formula	symmetry	theory	bulk modulus K [GPa]	lab value
Na2SbNbO6	#148	DFT-PBEsol	147	-
ordered Sc0.5In0.5N	#123	PW91	181	-
titanium disulphide	#164	vdW-DF-C09	48	bulk modulus = 45.9 GPa (by x-ray diffraction under pressure)
ScGaO3	#185	DFT-PBEsol	191	-